Calculated properties

According to MACE-MPA-0+D3(BJ) (machine-learned potential), LiBi4Sb4InTe14 (space group P2/m) has a formation energy per atom of -0.25 eV per atom.

According to PBE, a (10-10)-oriented slab of Ta2WN3 (thickness: approx. 9 Å, indexing: ordered cell) has an electronic DOS in a window of about ±0.2 eV centered on the Fermi energy of 0.448 states/eV per atom.

According to PBE, the (110) surface of L10 MnGa (space group P4/mmm) (3.8 Å film) has an electronic DOS in a window of about ±0.2 eV centered on the Fermi energy of 1.012 states/eV per atom, a spin polarization near EF of -62.44 % and a largest atomic spin magnetic moment of 3.377 Bohr magnetons.

According to LDA, alpha-V2O5 has a calculated maximum bandgap in the neighbourhood of the Fermi energy of 1.633 eV and a calculated energy of the lowest unoccupied state relative to the highest occupied state of 1.633 eV. Experimentally, it has an optical gap of 2.3 eV (orthorhombic layered (Pmmn), single crystal, 300 K, transmission EELS).

At the PBE level, Sr2MnSnO6 (space group P-3m1) shows a me* of 1.35 m_e.

At the LDA level, a (010)-oriented In2GaAsP2 surface (space group Cc) (12.3 Å thick film) shows an ionization energy of 5.20 eV.

According to rev-vdW-DF2, Te8I (space group C2) (widely separated impurity pair) has a cell length a of 7.782 Å, a length of lattice vector b of 13.23 Å, a c of 11.91 Å and a minimum distance between the two iodine atoms of 4.286 Å.

At the PBE+D3(BJ) level, a neutral sulfur-on-bromine antisite in SbSBr (space group Pnma) (24-atom simulation cell) shows a calculated maximum bandgap in the neighbourhood of the Fermi energy of 1.403 eV and a calculated energy of the lowest unoccupied state relative to the highest occupied state of 0.000 eV. When undoped SbSBr (Pnma) is measured, the band gap is 2.2 eV.